Simulation summary

Compound  Space group  Case  Theory  Result  measured
intermetallic Ru4PtNi  Cm, monoclinic  Cm order with 38% unlike pairs  DFT (PBEsol)  formation energy per atom 0.09 eV per atom  -
NbSi3C4  R3m, rhombohedral  -  SevenNet-l3i5 (machine-learned potential)  lowest ω_opt(Γ) (< 0 if imaginary) 93.19 cm-1  -
InGa3PSb3  Amm2, orthorhombic  -  HSE06 hybrid DFT  theoretical band gap Eg 0.62 eV  -
UAgSi  P63/mmc  -  SevenNet-l3i5 (machine-learned potential)  Hill shear modulus 51.53 GPa; Young's modulus (Voigt–Reuss–Hill average) 135.7 GPa; elastic tensor component C11 188.3 GPa; elastic tensor component C12 113.0 GPa; elastic tensor component C13 82.77 GPa; elastic tensor component C33 181.2 GPa  -
beryllium cadmium mercury telluride Be6CdHgTe8  F-43m, cubic  -  r2SCAN meta-GGA  volume per atom 25.7 Å³/atom  -
hafnium tantalum vanadium carbide HfTa2VC3  R3m, rhombohedral  +2% biaxial strain in the (0001) plane  r2SCAN meta-GGA  volume per atom 12.5 Å³/atom  -
intermetallic TaNiAgAl  F-43m, cubic  -  DFT (PBEsol)  volume per atom 14.8 Å³/atom  -
SrLaCu2Ge12  I4/mmm  +0.5% biaxial strain in the (100) plane  PET-OMat-S (machine-learned potential)  volume per atom 21.0 Å³/atom  -
AgC6F5  Cmcm  -  r2SCAN+D3(BJ)  volume per atom 12.5 Å³/atom  volume = 13.15 Å³/atom (173 K, diffraction)
zirconium titanium carbide Zr2TiC2  P4/mbm, tetragonal  -  DFT (PBEsol)  formation energy per atom -0.51 eV per atom  -
ordered Cs2.5K0.5P  P-6m2, hexagonal  -  r2SCAN meta-GGA  formation energy per atom -0.29 eV per atom  -
lanthanum scandium aluminum oxide LaScAl2O6  R32, rhombohedral  -  r2SCAN0  theoretical Eg^dir 6.782 eV  -